Calculated properties

When hexagonal YBr3 (yttrium(III) bromide) (P63/m, no. 176) is calculated with MACE-MPA-0 (machine-learned potential) (remark: doubtful: it relaxed to a cell whose proportions differ from the given one's by over 8%), the cell volume per atom is 34.5 Å³ per atom.

We ran WC on Co4N (Pm-3m) (at 16 GPa) and found that its cell volume per atom is 9.5 Å³ per atom.

We ran HSE06 on orthorhombic Fe2Te (Cmcm, no. 63) and found that its magnetization M is 1.85 μ_B/atom.

We ran HSE06+D3 on triclinic C6H16B2Cl4N2 (P-1, no. 2) ((001) in-plane biaxial strain of +4.5%, no out-of-plane cell relaxation) and found that its mean nearest-neighbor separation is 1.248 Å, its distance from carbon to the closest atom in its first coordination shell is 1.084 Å and its first-shell C bond distance (max.) is 1.092 Å.

When GaAl2P3 (P3m1) is calculated with PBEsol, the lattice parameter a is 3.861 Å, the lattice parameter c is 9.457 Å, the D_calc is 2.945 g/cc and the mean nearest-neighbor separation is 2.363 Å.

We ran PBEsol on rhombohedral HgIn4As4Se (R3m, no. 160) and found that its formation energy from the elements is -0.20 eV/atom.

We ran PBEsol on orthorhombic Ni2Pd4Ge3 (Amm2, no. 38) ((001) plane strained biaxially by +1%) and found that its DOS within ~0.2 eV of EF is 0.325 states/eV per atom, its ΔE vs. the undeformed cell is 1.270 meV/atom and its average of the two in-plane principal stresses (tension taken as positive) is 1.611 GPa.

We ran PBEsol on tetragonal Na2AgPd3Al4 (P-4m2, no. 115) and found that its DOS within ~0.2 eV of EF is 0.376 states/eV per atom.

When hexagonal MoTaS4 (P-6m2, no. 187) ([0001] axis strained uniaxially by -0.5%) is calculated with rev-vdW-DF2, the DOS within ~0.2 eV of EF is 0.410 states/eV per atom.

When rhombohedral Y2ScAlO6 (R-3, no. 148) ([0001] axis strained uniaxially by -1.6%) is calculated with PBEsol, the average lateral strain is 0.219 %.

We ran PBEsol+SOC on tetragonal EuFCl (P4/nmm, no. 129) ([001] axis strained uniaxially by +1%) and found that its maximum local spin moment is 6.639 μB and its highest atom-resolved orbital moment mL in absolute value is 0.055 μB.

We ran r2SCAN on 3R-silver aluminum oxide and found that its strong-absorption edge at α = 10 × 10⁴ cm⁻¹ is 3.388 eV, its R(589 nm) is 17.66 %, its refractive index at 589 nm is 2.450, its imaginary refractive index (589 nm) is 0.000, its refractive index at 193 nm is 0.923 and its imaginary refractive index (193 nm) is 1.136.

We ran PET-MAD-S 1.6 (machine-learned potential) on WTiCSi (R3m) and found that its formation energy from the elements is -0.44 eV/atom.

We ran r²SCAN+rVV10 on monoclinic CdHg2S2Se (C2, no. 5) and found that its electron band mass is 0.45 m₀.

We ran SevenNet-l3i5 (machine-learned potential) on PdGe3P4 (I-42m) and found that its compression modulus is 79 GPa.

We ran HSE03 on TiAgGe2 (P4/nmm) and found that its cell volume per atom is 16.5 Å³ per atom.

We ran HSE06+D3(BJ) on hexagonal Bi2Ge3O9 (P63/m, no. 176) ((11-20) in-plane biaxial strain of -3.6%, no out-of-plane cell relaxation) and found that its calculated smallest direct gap is 4.446 eV.

When tetragonal MgTlAlTe4 (I-4, no. 82) is calculated with PBEsol, the cell volume per atom is 33.0 Å³ per atom.

When trigonal CuGa2AlO5 (P3m1, no. 156) is calculated with r²SCAN+rVV10, the DOS within ~0.2 eV of EF is 0.333 states/eV per atom.

When CsCl-type RhIn (Pm-3m) (+1% uniaxial strain along [111]) is calculated with SevenNet-l3i5 (machine-learned potential), the cell volume per atom is 17.1 Å³ per atom. In the lab, unstrained RhIn (Pm-3m) shows a volume of 16.32 Å³/atom (diffraction).

When trigonal Nb2Os (P-3m1, no. 164) (lattice parameters set to V2Os values) is calculated with PBEsol, the DOS within ~0.2 eV of EF is 0.509 states/eV per atom and the Fermi-surface average of vF is 7.796 10⁵ m/s.

When Al2Ti2O7 (C2/m) is calculated with QSGW, the calculated smallest direct gap is 6.641 eV.

When cubic BaBiN3 (Pm-3m, no. 221) (lattice parameters set to BaBiO3 values) is calculated with r2SCAN, the mean nearest-neighbor separation is 2.366 Å and the ⟨d⟩ from the N site to its 2 NNs is 2.185 Å.

We ran HSE06+D3(BJ) on C5H5NO3S (P21/c) and found that its cell volume per atom is 9.7 Å³ per atom. In the lab, C5H5NO3S (P21/c) shows a volume of 10.26 Å³/atom (298 K, diffraction).

We ran PBEsol on orthorhombic PbGe2Si5 (Pmm2, no. 25) (6 GPa) and found that its R(589 nm) is 46.34 %, its refractive index at 589 nm is 5.088, its refractive index at 193 nm is 0.783 and its imaginary refractive index (193 nm) is 2.654.

We ran PET-OMat-S (machine-learned potential) on cubic Sr2NiReO6 (Fm-3m, no. 225) and found that its polycrystalline P-wave velocity is 5.636 km/s, its vt (polycrystal) is 2.942 km/s and its θD from the mean sound velocity is 420.9 K.

We ran HSE06 on Ta4VFe (C2/m) and found that its DOS within ~0.2 eV of EF is 0.617 states/eV per atom, its spin polarisation near the Fermi level is -45.50 % and its maximum local spin moment is 2.499 μB.

When monoclinic La2AgP2O (C2/m, no. 12) is calculated with HSE06, the calculated band gap is 0.60 eV.

When PdS2O5 (C2/c) is calculated with evGW0@r²SCAN, the calculated band gap is 3.22 eV.

We ran PET-MAD-S 1.6 (machine-learned potential) on trigonal Hf10Si6C (P-31m, no. 162) and found that its cell volume per atom is 17.2 Å³ per atom.

We ran PET-OMat-S (machine-learned potential) on Ba2Ca2LiZn (Amm2) and found that its cell volume per atom is 40.9 Å³ per atom.

We ran optB88-vdW on triclinic C20H16Br4FeS8Se8 (P-1, no. 2) and found that its calculated band gap is 0.00 eV.